According to GGA-PBEsol, Au3La(0001) surface [No. 194] (d_slab = 9.4 Å) has a surface energy of 1.1 J/m².
According to GGA-PBEsol, L12 Pt3Zn(111) surface [No. 221] (d_slab = 4.5 Å) has a surface energy of 1.8 J/m².
At the GGA-PBEsol level, copper incorporated on the nickel sublattice (Cu_Ni) in normal spinel nickel aluminate (1/4 substitution) shows a density of states within about 0.4 eV of the Fermi level of 0.423 states/eV per atom, a spin polarisation near the Fermi level of -89.83 %, a net spin moment of the cell of 7 μB and a largest spin moment on one atom of 1.558 μB.
According to LAK, α-cristobalite germanium dioxide(001) surface [No. 92] (d_slab = 7.3 Å) (remark: doubtful: it includes the strain energy of another functional's geometry) has a surface energy of 1.7 J/m².
According to GGA-PBE, GeMoSi(110) surface [No. 107] (d_slab = 6.9 Å) (remark: doubtful: it includes the strain energy of another functional's geometry) has a surface energy of 1.9 J/m².
At the GGA-PBEsol level, Cd substituting for Al (site 2 of 3) in GaAlN2 [Cm] (1 in 9) shows a substitution energy of 5.7 eV.
Measurements on SnO2 (P42/mnm) find a band gap of 3.8 eV (rutile, powder, UV-vis-NIR diffuse reflectance). According to PBE+D3, rutile tin dioxide [No. 136] has a calculated widest gap near the Fermi level of 0.733 eV and a calculated gap between filled and empty levels of 0.733 eV.
According to rev-vdW-DF2, Cl3Cr2F3 [No. 146] has a largest spin moment on one atom of 2.838 μB.
According to GGA-PBE, MgNaO4V [No. 63] has a static dielectric constant of 13.
At the GGA-PBEsol level, a substitutional nickel impurity (Ni_Zn) in hcp zinc [No. 194] (1/36 substitution) shows a density of states within about 0.4 eV of the Fermi level of 0.210 states/eV per atom.
According to r²SCAN, a neutral tantalum-on-titanium antisite (Ta_Ti) in NbO6TaTi [No. 12] (pure-element reservoirs, 36-atom supercell) (remark: doubtful: it includes the strain energy of another functional's geometry) has a formation energy of 1.4 eV.
According to LDA, a neutral vacancy on the phosphorus sublattice (V_P) in AsCaFe2P [No. 107] (25-atom simulation cell) (remark: doubtful) has a density of states within about 0.4 eV of the Fermi level of 0.687 states/eV per atom, a spin polarisation near the Fermi level of -11.68 %, a net spin moment of the cell of 5.077 μB and a largest spin moment on one atom of 1.888 μB.